Simulation summary

Experiment gives unstrained LaS (Fm-3m) a volume of 24.24 Å³/atom (diffraction). We ran RPBE on rock-salt lanthanum monosulfide (+3% (001) biaxial strain) and found that its volume is 28 Å³ per atom.
We ran DFT (PBEsol) on rock-salt scandium bismuthide and found that its volume is 26 Å³ per atom.
Experiment gives ScRh3 (Pm-3m) a volume of 14.93 Å³/atom (diffraction). We ran DFT-LDA on L12 ScRh3 and found that its volume is 14 Å³ per atom.
When ZnInAlO4 [R3m, #160] is calculated with PET-OMat-S (machine-learned potential), the volume is 12 Å³ per atom.
In the lab, LiCl (Fm-3m) at ambient pressure shows a volume of 17.00 Å³/atom (diffraction). We ran DFT (PBEsol) on B1 lithium chloride (external pressure of 2.5 GPa) and found that its volume is 15 Å³ per atom.
Experiment gives ScAs (Fm-3m) at ambient pressure a volume of 20.39 Å³/atom (diffraction). When rock-salt scandium arsenide (external pressure of 8 GPa) is calculated with DFT (PBE), the volume is 19 Å³ per atom.
We ran DFT (PBEsol) on LaRu2P2 [I4/mmm, #139] and found that its volume is 17 Å³ per atom.
In the lab, PtGa2 (Fm-3m) at ambient pressure shows a volume of 17.21 Å³/atom (diffraction). We ran PET-OMat-S (machine-learned potential) on fluorite-type PtGa2 [Fm-3m, #225] (external pressure of 6 GPa) and found that its volume is 17 Å³ per atom.
When PdMg (Pm-3m) is measured, the volume is 15.78 Å³/atom (diffraction). We ran DFT (PBEsol) on CsCl-type PdMg and found that its volume is 16 Å³ per atom.
We ran DFT (PBEsol) on AlBN2 [P-4m2, #115] (+4.5% (001) biaxial strain) and found that its volume is 9 Å³ per atom.
Experiment gives ZnTe (F-43m) at ambient pressure a volume of 28.22 Å³/atom (diffraction). When zinc-blende ZnTe (external pressure of 4.5 GPa) is calculated with MS2, the volume is 26 Å³ per atom.
When unstrained BN (F-43m) is measured, the volume is 5.91 Å³/atom (diffraction). We ran WC on c-boron nitride (-2% (110) biaxial strain) and found that its volume is 6 Å³ per atom.
When ZnHgSe2 [P-4m2, #115] is calculated with DFT (PBE), the volume is 27 Å³ per atom.
We ran DFT (PBEsol) on TiMoCo6 [P-6m2] and found that its volume is 11 Å³ per atom.
When Sr4Cl7F [P-43m, #215] is calculated with PET-OMAD-S (machine-learned potential), the volume is 26 Å³ per atom.
When Pb2MoWO8 [I-4, #82] is calculated with vdW-DF2, the volume is 17 Å³ per atom.
We ran DFT (PBEsol) on MgPb3S4 [Pm-3m, #221] and found that its volume is 24 Å³ per atom.
In experiments on PtS (P42/mmc), the volume is 18.36 Å³/atom (diffraction). We ran DFT (PBEsol) on PtS [P42/mmc] and found that its volume is 18 Å³ per atom.
As measured, unstrained In (I4/mmm) has a volume of 26.02 Å³/atom (diffraction). When In [I4/mmm] (+1.5% biaxial strain in the (001) plane) is calculated with PET-OMAD-S (machine-learned potential), the volume is 26 Å³ per atom.
When defect chalcopyrite zinc gallium selenide is calculated with DFT-LDA, the volume is 23 Å³ per atom.
When Mo3Ni [Pm-3m, #221] is calculated with EAM (force field), the volume is 16 Å³ per atom.
When Si2GeSn [P-4m2] (+1% biaxial strain in the (001) plane) is calculated with CHGNet 0.3.0 (machine-learned potential), the volume is 25 Å³ per atom.
When B2 cobalt aluminide is calculated with EAM (force field), the volume is 13 Å³ per atom.
In the lab, MoAl3 (Cm) shows a volume of 15.11 Å³/atom (diffraction). We ran SevenNet-0 (machine-learned potential) on MoAl3 [Pm-3m, #221] and found that its volume is 15 Å³ per atom.